Calculated properties

Q: What does r2SCAN+rVV10 give for full-Heusler Li₂TlBi?
A: The bulk modulus B is 33 GPa.

Task: estimate the r2SCAN result for Zr₄BN₃ (Cmcm).
Answer: bulk modulus B 236 GPa

Q: What does r2SCAN give for Ti₄VSi₃ (P-31m)?
A: The bulk modulus B is 157 GPa.

Task: estimate the r2SCAN+rVV10 result for Ge₂Sb₂Se₅ (P2₁/m).
Answer: bulk modulus B 32 GPa

Q: What does r2SCAN give for 2H-BaCoO₃ (P6₃/mmc)?
A: The bulk modulus B is 101 GPa.

In the lab, Cu2V2O7 (C2/c) shows a bulk modulus of 53.9 GPa (single crystal, single-crystal X-ray diffraction in helium).
Q: What does r2SCAN+U+rVV10 give for beta-Cu₂V₂O₇?
A: The bulk modulus B is 84 GPa.

Q: What does LDA give for Ca₄Ni₃(CN)₂C (C2/m)?
A: The bulk modulus B is 92 GPa.

Task: estimate the r2SCAN result for TiNb₇ (Im-3m).
Answer: bulk modulus B 163 GPa

Task: estimate the r2SCAN result for NbTc2As (Fm-3m).
Answer: bulk modulus B 243 GPa

Task: estimate the r2SCAN result for Mg₂Pd₂Ga (Immm).
Answer: bulk modulus B 93 GPa

Task: estimate the LDA result for Ti4TaN4 (I4/m).
Answer: bulk modulus B 288 GPa

Q: What does r2SCAN+U+rVV10 give for Gd₃CuO₆ (P-1)?
A: The bulk modulus B is 138 GPa.